Calculated properties

* Ti₄O₃F₉ (C2, #5): HSE06 calculated direct band gap 0.96 eV
* C₇H₁₈N₂ (Cmc2₁, #36): HSE06 calculated direct band gap 6.34 eV, calculated band gap including spin-orbit coupling 6.11 eV
* SrSb2S4 (Cc): r²SCAN+rVV10 calculated direct band gap 1.94 eV, calculated band gap including spin-orbit coupling 1.79 eV
* Cs₂PtSe₂ (Immm, #71): HSE06 calculated direct band gap 2.53 eV, calculated band gap including spin-orbit coupling 2.03 eV, calculated minimum vertical band gap in the presence of SOC 2.49 eV
* sulvanite-type Cu₃TaSe₄: HSE06 calculated direct band gap 3.03 eV, calculated band gap including spin-orbit coupling 2.43 eV, calculated minimum vertical band gap in the presence of SOC 3.01 eV; vs experiment: optical gap 2.35 eV (at an unstated temperature, by optical absorption)
* Lu₃Y₁₃O₂₄ (C2, #5): HSE06 calculated direct band gap 5.62 eV, calculated band gap including spin-orbit coupling 5.57 eV, calculated minimum vertical band gap in the presence of SOC 5.61 eV
* K₂Tl₂CrCl₆ (C2/m, #12): HSE06 calculated direct band gap 3.16 eV, calculated band gap including spin-orbit coupling 3.10 eV
* RbPuSnTe₃ (P2₁/m, #11): HSE06 calculated direct band gap 1.21 eV
* Cs₂Li₂NbTe₄ (C222, #21): HSE06 calculated direct band gap 1.09 eV
* CsScSnBr₆ (P312, #149): r²SCAN+rVV10 calculated direct band gap 2.84 eV, calculated band gap including spin-orbit coupling 2.73 eV
* Ba₂PuTcO₆ (Fm3̄m, #225): r²SCAN+U calculated direct band gap 1.10 eV, calculated band gap including spin-orbit coupling 1.11 eV
* Ca2AuAs (Fm-3m): HSE06 calculated direct band gap 0.38 eV, calculated band gap including spin-orbit coupling 0.15 eV, calculated minimum vertical band gap in the presence of SOC 0.15 eV
* UPuCl6 (R-3): HSE06 calculated direct band gap 1.70 eV
* Li₂MgCdBi₂ (P4̄m2, #115): HSE06 calculated direct band gap 0.35 eV, calculated band gap including spin-orbit coupling 0.00 eV
* CsRbCoBr₄ (P2₁/m, #11): HSE06 calculated direct band gap 4.24 eV
* Na₂SnS₂F₂ (C2/m, #12): HSE06 calculated direct band gap 2.97 eV, calculated band gap including spin-orbit coupling 2.71 eV, calculated minimum vertical band gap in the presence of SOC 2.98 eV